[LDA] HfTiSe4 in C2/m, isolated sheet, 3 layers: theoretical band gap E_g = 0.00 eV
[HSE06@PBE] CuPt-ordered InGaP2, (11-20) face, 6.0 Å film: theoretical band gap E_g = 1.09 eV [lab value: bulk Ga0.5In0.5P (CuPt-ordered, R3m): band gap 1.85 eV (298 K, ordered alloy, smallest gap observed)]
[B3PW91] Sn2Ge2SeS2Te in Pm: theoretical band gap E_g = 1.09 eV
[HSE06@PBE] Pb3CdS2Te2 in C2/m: theoretical band gap E_g = 1.01 eV
[GGA-PBE] TaNbSe8 in P422, (100) face, 12.0 Å film: theoretical band gap E_g = 0.00 eV
[GGA-PBE] ZrTiO4 in Pmn21: theoretical band gap E_g = 3.33 eV [lab value: ZrTiO4 (alloy, Pbcn): band gap 3.65 eV (diffuse reflectance at room temperature)]
[AM05] NiCuSb2 in P-3m1, (10-10) surface, 10.5 Å film: theoretical band gap E_g = 0.00 eV
[HSE06@PBE] Mg3Zn3GaAl3O12 in Cm: theoretical band gap E_g = 4.23 eV
[HSE06@PBE] HfZrO4 in P21: theoretical band gap E_g = 5.68 eV
[PBE0@PBE] MoSeTe in P63mc, sheet, 2 layers: theoretical band gap E_g = 1.84 eV
[HSE06@PBE] rock-salt LiCl in Fm-3m: theoretical band gap E_g = 7.88 eV [lab value: band gap 9.5 eV (approximate, exciton absorption not clearly separated, optical absorption)]
[GGA-PBEsol] In2GaAlAs4 in Pmm2: theoretical band gap E_g = 0.36 eV
[PBE+D3(BJ)] 2H-WSSe in P63mc: theoretical band gap E_g = 0.81 eV [lab value: WSSe (P3m1): optical gap 1.84 eV (film, 1 layer, photoluminescence band centre)]
[HSE06] SnO2, thin film exposing the (100) face, about 11 Å thick, with Se for the outermost O: theoretical band gap E_g = 0.00 eV
[HSE06@PBE] NaSbO2 in C2/c, (001) face, 6.6 Å film: theoretical band gap E_g = 2.66 eV
[HSE06] cubic AlAs, (110) face, 4.0 Å film: theoretical band gap E_g = 2.62 eV [lab value: bulk AlAs (F-43m): band gap 2.16 eV (approximate)]
[HSE06] Li3PSeS3 in Cm: theoretical band gap E_g = 3.67 eV
[r²SCAN] L10 CoPt, (110) face, 5.7 Å film: theoretical band gap E_g = 0.00 eV [lab value: bulk CoPt (phase not stated): band gap 0 eV (metallic, no gap)]
[GLLB-SC] CdMgSSe in P3m1, (11-20) face, 8.3 Å film: theoretical band gap E_g = 4.25 eV
[r²SCAN] Zr3TiN2 in Amm2: theoretical band gap E_g = 0.00 eV
[GGA-PBEsol] Sc4Au4Sn3Ge in P-43m: theoretical band gap E_g = 0.18 eV
[GGA-PBEsol] Li2PdGa in F-43m, (110) face, 8.5 Å film: theoretical band gap E_g = 0.00 eV
[HSE06@PBE] Ga2AlP2As in P3m1: theoretical band gap E_g = 1.95 eV
[HSE06] Ge3Sn in P3m1 (remark: doubtful: the step to a band edge, which was taken from another method's bands, may not hold here): theoretical band gap E_g = 0.00 eV
[r2SCAN+D3(BJ)] TaSi2, thin film exposing the (001) face, about 8 Å thick, with Al for the outermost Si: theoretical band gap E_g = 0.00 eV
[PBE0@PBE] BiSbSTe2 in R3m, sheet, 2 layers: theoretical band gap E_g = 1.39 eV
[GGA-PBE] GeSiO4 in Pmn21, (100) face, 8.4 Å film: theoretical band gap E_g = 1.17 eV
[GGA-PBE] PtCu4, (001) film, about 13 Å thick ({110} on the underlying cubic axes), with Ag for the outermost Cu: theoretical band gap E_g = 0.00 eV
[PBE0@PBE] SiH in P-3m1, isolated sheet, 1 layer (remark: doubtful: differences from other cells or methods may come from unequal k-meshes, smearings or other settings): theoretical band gap E_g = 3.61 eV
[LDA] Ba2Pt3O8 in R-3m (remark: doubtful: the gap is so narrow that the bands may be crossed or inverted): theoretical band gap E_g = 0.05 eV
[GGA-PBE] Ti2NP in R-3m: theoretical band gap E_g = 0.00 eV
[HSE06] CdHg3Te4 in P-43m: theoretical band gap E_g = 0.25 eV